DFT results

When MgAgAs (space group Pnma, no. 62) is calculated with r²SCAN, the interband contribution to ε2 at 0.5 eV is 3.7, the interband contribution to ε2 at 0.75 eV is 3.7, the interband contribution to ε2 at 1 eV is 3.9, the interband contribution to ε2 at 1.25 eV is 4.3, the interband contribution to ε2 at 1.5 eV is 5.1 and the interband contribution to ε2 at 2 eV is 13. When Sc6Ru2Al (space group Immm, no. 71) is calculated with r²SCAN, the real permittivity ε′ at 633 nm is -2.6 and the imaginary permittivity ε″ at 633 nm is 23. When CaMg3GeN4 (space group I41/a, no. 88) is calculated with r²SCAN, the conduction-band effective mass parallel to the ab plane is 0.28 m_e and the effective electron mass in the c direction is 0.31 m_e. We ran r²SCAN on Ca2PdSnO6 (space group P21/c) and found that its modulus of elasticity in shear is 79.7 GPa, its E is 206 GPa, its Poisson's coefficient ν is 0.29, its density ρ is 5.60 g/cc, its bulk modulus under hydrostatic loading is 168 GPa and its universal anisotropy index A^U is 0.20. When Y3GeC (space group Cmcm, no. 63) is calculated with r²SCAN, the cell volume per atom is 22.2 A^3/atom. When RbMgZnCl5 (space group C2/c, no. 15) is calculated with r²SCAN+rVV10, the average electron effective mass is 0.43 m_e. We ran r²SCAN on K3CoRh2Se6 (space group C2/m, no. 12) and found that its number of 4p electrons per selenium atom in filled states is 4.6 and its VBM-referenced center of mass of the occupied Se 4p partial DOS is -2.88 eV. We ran r²SCAN on InO2H (space group Pnnm, no. 58) and found that its VB1–VB2 splitting is 0.00 eV. We ran r²SCAN+U+rVV10 on TlHgVCl4 (space group P21/m, no. 11) and found that its formation energy from the elements is -1.06 eV/atom. When LaPt2ZnGa2 (space group P-3m1) is calculated with r²SCAN, the ρλ figure of merit along the worst transport axis is 40.3 ×10⁻¹⁶ Ω m². In experiments on Fe2O3 (R-3c), the bulk modulus is 207 GPa (corundum type (alpha), single crystal, single-crystal XRD compression). When α-Fe2O3 is calculated with r²SCAN+U, the linear pressure coefficient of Eg is -0.1 meV/GPa, the calculated volumetric deformation potential of the energy gap is 0.03 eV, the calculated dE_g^dir/d ln V is 0.13 eV, the relative change in magnetic moment per unit volumetric strain, (dM/M)/(dV/V) is 0.14 and the bulk modulus under hydrostatic loading is 215 GPa. We ran r²SCAN shifted to the HSE06 gap on LiSr3SbO6 (space group R-3c, no. 167) and found that its refractive index n (λ → ∞) is 1.81, its ε_inf is 3.29, its RI at 589 nm is 1.84, its long-wavelength birefringence is 0.001, its birefringence value (Δn) at λ = 589 nm is 0.001 and its V-number is 47. When Li2CuHgF8 (space group C2/m, no. 12) is calculated with r²SCAN, the b-axis electron effective mass is 6.7 m_e and the electron effective mass along a direction 10° from [101] is 7.4 m_e. We ran r²SCAN+rVV10 on Cs4AtCl3 (space group Cmmm, no. 65) and found that its average net Bader charge per Cs atom is 0.84 e, its average net Bader charge per At atom is -0.76 e and its average net Bader charge per Cl atom is -0.86 e. When Y3AuIn2 (space group P4/mmm, no. 123) is calculated with r²SCAN, the real permittivity ε′ at 633 nm is -1.8 and the imaginary permittivity ε″ at 633 nm is 20. We ran r²SCAN on Mg7Pd2In2 (space group Immm, no. 71) and found that its real permittivity ε′ at 633 nm is -6.1 and its imaginary permittivity ε″ at 633 nm is 24. When In2GeS4 (space group Pnma, no. 62) is calculated with r²SCAN + SOC, the r2SCAN-calculated gap including spin-orbit effects is 0.91 eV. When InTe3 (space group Cmcm, no. 63) is calculated with r²SCAN+rVV10, the incompressibility is 40 GPa. When CsYTiS4 (space group P21/m, no. 11) is calculated with r²SCAN+rVV10, the principal EFG component Vzz at the Cs site is -5.92 ×10²¹ V/m², the (Vxx − Vyy)/Vzz at the Cs site is 0.95, the magnitude of the Cs quadrupole coupling constant is 0.491 MHz, the highest ν_NQR(Cs) is 0.095 MHz, the principal EFG component Vzz at the Y site is 6.56 ×10²¹ V/m² and the (Vxx − Vyy)/Vzz at the Y site is 0.78. When Sc2ZrPt9 (space group P4/mmm) is calculated with r²SCAN, the calculated electronic band gap is 0.00 eV. We ran r²SCAN on YTiP (space group P4/nmm) and found that its modulus of elasticity in shear is 70.4 GPa, its E is 173 GPa, its Poisson's coefficient ν is 0.23, its density ρ is 4.90 g/cc, its bulk modulus under hydrostatic loading is 104 GPa and its universal anisotropy index A^U is 0.40. When FeRhF6 (space group R-3, no. 148) is calculated with r²SCAN+U, the linear pressure coefficient of Eg is 22.7 meV/GPa, the calculated volumetric deformation potential of the energy gap is -0.90 eV, the calculated dE_g^dir/d ln V is -1.12 eV, the relative change in magnetic moment per unit volumetric strain, (dM/M)/(dV/V) is 0.03 and the bulk modulus under hydrostatic loading is 39.5 GPa. We ran r²SCAN on MgRhPtAl (space group F-43m, no. 216) and found that its average net Bader charge per Mg atom is 1.62 e, its average net Bader charge per Rh atom is -1.42 e, its average net Bader charge per Pt atom is -2.21 e and its average net Bader charge per Al atom is 2.01 e. When RaAm(CO3)2F (space group R-3m, no. 166) is calculated with r²SCAN, the average electron effective mass is 19.00 m_e.